Computed values

Crystal  Symmetry  Case  lab value  Functional  Remark  Result
CaCu4Zn2  I4/mmm  on the lattice of CaAg4Zn2  -  N12  -  average DOS within approximately ±0.2 eV of the Fermi level 0.359 states/eV per atom
Ca2AgCuAs2  P-6m2  -  -  DFT-HSE06  -  theoretical E_g^dir 0.587 eV; directionally averaged hole effective mass (harmonic mean) 0.091 m_e
W2TiAl  P42/mmc  -  -  DFT-PBEsol  -  volume 15.3 Å^3/atom
CoNi2Cu  R-3m  -  -  DFT-HSE06  -  average DOS within approximately ±0.2 eV of the Fermi level 0.453 states/eV per atom; near-E_F spin polarization -50.75 %; maximum local spin moment 2.168 μ_B
BaTa2As2O11  R-3m  -  -  DFT-HSE06  -  theoretical E_g^dir 4.435 eV
Ba4O3  P-43m  -  -  DFT (LDA)  doubtful: the gap is so narrow that the bands may be crossed or inverted  theoretical band gap 0.11 eV
SiO2  P-3m1  -  SiO2 (amorphous, fused quartz glass): density = 2.2 g/cm³ (293 K)  r2SCAN+D3(BJ)  -  a-axis length 2.668 Å; density ρ 3.560 g/cm3; avg. NN distance r_NN 1.785 Å
Ca2PtAu3  R-3m  on the lattice of Ca2PtNi3  -  DFT-PBEsol  -  electron-phonon resistivity at 300 K 15.0 μΩ cm
Cu2HgSnS4  I-4  -  -  vdW-DF3-opt2  -  volume 21.5 Å^3/atom
Sn4Ge7Si  P3m1  -  -  DFT-PBEsol  -  elastic stiffness c33 120.4 GPa; elastic stiffness c44 26.96 GPa; Poisson's ratio (Voigt–Reuss–Hill average) 0.285; hardness (Vickers, empirical estimate) 4.279 GPa; longitudinal sound speed in the polycrystalline material 4.204 km/s; isotropic aggregate V_S 2.306 km/s
Mo3Co  Pm-3n  -  -  EAM (force field)  -  volume 15.3 Å^3/atom
Cs2ZrCl6  P-3m1  +1.5% uniaxial strain along [1-100], other dimensions held  -  DFT-r2SCAN  -  softest optical mode frequency at q = 0 (negative if unstable) 41.93 cm-1
CaAg2Ga3  P6/mmm  -  -  DFT-r2SCAN  -  enthalpy of formation -0.27 eV atom⁻¹
CsKNaH2F  I4mm  -  -  r2SCAN+D3(BJ)  -  frequency of the highest optical mode at Γ in the computed cell 968.4 cm-1
W4Rh  I4/m  -  -  DFT-HSE06  -  theoretical band gap 0.00 eV
CaRhP  I41md  -  -  r2SCAN+rVV10  -  volume 18.9 Å^3/atom
Ag2MgGeTe4  I-42m  on the lattice of K2MgGeTe4  -  DFT-PBEsol  -  softest optical mode frequency at q = 0 (negative if unstable) -77.69 cm-1
PS2  C2/m  -  -  rVV10  -  volume 20.2 Å^3/atom
Al4CO4  Cmc21  +2% uniaxial strain along [010]  -  DFT-PBEsol  -  theoretical E_g^dir 3.865 eV
ordered Sn0.625Si0.375  Amm2  -  -  PET-OMAD-S (machine-learned potential)  -  enthalpy of formation 0.13 eV atom⁻¹
B2 CoFe  Pm-3m  -2.4% biaxial strain in the (110) plane  unstrained CoFe (Pm-3m): volume = 11.66 Å³/atom (diffraction)  rev-vdW-DF2  -  volume 10.8 Å^3/atom
Ti4GaSn  P-6m2  -  -  PET-OMAD-S (machine-learned potential)  -  polycrystalline shear modulus in the Voigt-Reuss-Hill approximation 55.54 GPa; Young's modulus (Voigt–Reuss–Hill average) 144.8 GPa; elastic stiffness c11 203.0 GPa; elastic stiffness c12 125.5 GPa; elastic stiffness c13 45.85 GPa; elastic stiffness c33 264.8 GPa
Pt5Ga  P2/m  -  -  optB86b-vdW  -  average DOS within approximately ±0.4 eV of the Fermi level 0.814 states/eV per atom
MgPb2S2Se  Immm  -  -  DFT-r2SCAN  without LO-TO splitting  ω_max(Γ) 217 cm-1
Rb3Al2GaBi3H3  R3  -  -  evGW@r2SCAN  -  theoretical E_g^dir 1.115 eV
LuCuSi  P63mc  -  -  r2SCAN+SOC  -  theoretical band gap 0.00 eV
Ga7As4Sb3  R3m  -  -  r2SCAN+SOC  doubtful: it includes the strain energy of another functional's geometry  enthalpy of formation -0.32 eV atom⁻¹
Ge2As2S5  P-3m1  -  -  DFT (LDA)  -  elastic stiffness c33 57.58 GPa; elastic stiffness c44 37.06 GPa; Poisson's ratio (Voigt–Reuss–Hill average) 0.209
Ag2ZnSnS2Se2  Fmm2  -  -  PET-OMat-S (machine-learned potential)  -  softest optical mode frequency at q = 0 (negative if unstable) 41.59 cm-1
BaNiAs  P-6m2  -  -  rSCAN  -  enthalpy of formation -0.77 eV atom⁻¹
ordered In0.25Al0.75P0.5As0.5  R3m  -1% biaxial strain in the (0001) plane  -  GFN1-xTB (tight binding)  -  volume 22.4 Å^3/atom
MgSb2  I4122  -  -  SevenNet-0 (machine-learned potential)  -  elastic stiffness c11 30.53 GPa; elastic stiffness c12 30.34 GPa; elastic stiffness c13 20.90 GPa; elastic stiffness c33 27.24 GPa; elastic stiffness c44 -0.44 GPa; frequency of the highest optical mode at Γ in the computed cell 215.1 cm-1